Calculated properties

| Crystal | Symmetry | System | Functional | Remark | Result | expt. |
|---|---|---|---|---|---|---|
| rhombohedral V$_{2}$PtC | No. 160 | - | r²SCAN-L | - | formation energy -0.6 eV/atom | - |
| rhombohedral Pb$_{3}$GeSi$_{10}$ | No. 160 | - | MACE-MPA-0 (machine-learned potential) | without LO-TO splitting | highest zone-center phonon 416 cm-1 | - |
| rhombohedral Ge$_{3}$Te$_{4}$ | No. 166 | keeping the Sn$_{3}$Te$_{4}$ lattice | LDA | - | density of states within about 0.2 eV of the Fermi level 0.716 states/eV per atom | - |
| tetragonal BeGaAlSe$_{4}$ | No. 82 | biaxial ε$_{∥}$ = +1.6%, (001) plane | r²SCAN | - | lowest optical phonon at the zone centre (negative if imaginary) 97.27 cm⁻¹ | - |
| orthorhombic AgCu$_{2}$AsS$_{4}$ | No. 31 | - | GGA-PBEsol | - | lattice constant a 7.619 Å; lattice constant b 6.404 Å; lattice constant c 6.209 Å; density 4.803 g/cm³; mean distance to the nearest neighbour 2.274 Å | - |
| monoclinic CaMgAgAu | No. 8 | - | LDA | doubtful: it includes the strain energy of another functional's geometry | energy of mixing from CaMgAu2 and CaMgAg2 in the R-3m structure -14.40 meV/atom | - |
| In3As2 | R-3m | - | r²SCAN | - | volume 24 Å³/atom | - |
| orthorhombic Sc$_{2}$HfO$_{2}$ | No. 71 | keeping the Sc$_{2}$HfN$_{2}$ lattice | GGA-PBEsol | - | calculated band gap 0.0 eV | - |
| trigonal RhCu$_{2}$Al$_{2}$ | No. 156 | - | PET-MAD-S 1.6 (machine-learned potential) | - | lowest optical phonon at the zone centre (negative if imaginary) 129.7 cm⁻¹ | - |
| triclinic AuGaTe$_{2}$ | No. 1 | - | HSE06+D3(BJ) | doubtful | calculated smallest direct gap 0.974 eV | - |
| cubic Laves phase NbCo$_{2}$ | - | uniaxial strain ε = +2% along [111] | r²SCAN | - | calculated band gap 0.0 eV | unstrained NbCo2 (MgCu2 type, Fd-3m): band gap 0 eV (a metal, no gap) |
| tetragonal PbTiO$_{3}$ | No. 99 | - | HSE | doubtful: it relaxed to a cell whose proportions differ from the given one's by over 8% | volume 14 Å³/atom | volume 12.67 Å³/atom (158 K, diffraction) |
| cubic NbNiCuIn | No. 216 | - | HSEsol | - | density of states within about 0.2 eV of the Fermi level 0.405 states/eV per atom; mean Fermi velocity 5.241 10⁵ m/s; shear modulus (Hill average) 65.06 GPa; Young's modulus (Hill average) 174.1 GPa; elastic constant C11 224.9 GPa; elastic constant C12 156.3 GPa | - |
| orthorhombic SrAuZn | No. 74 | keeping the SrRhZn lattice | HSE | - | density of states within about 0.2 eV of the Fermi level 0.465 states/eV per atom | - |
| D019 AlZr$_{3}$ | - | - | r²SCAN | - | resistivity at 300 K 56 μΩ cm | AlZr3 (Pm-3m): resistivity 93 μΩ cm (293 K) |
| monoclinic Ca$_{2}$CrN$_{2}$ | No. 12 | - | GGA-PBEsol | - | lowest optical phonon at the zone centre (negative if imaginary) 147.1 cm⁻¹ | - |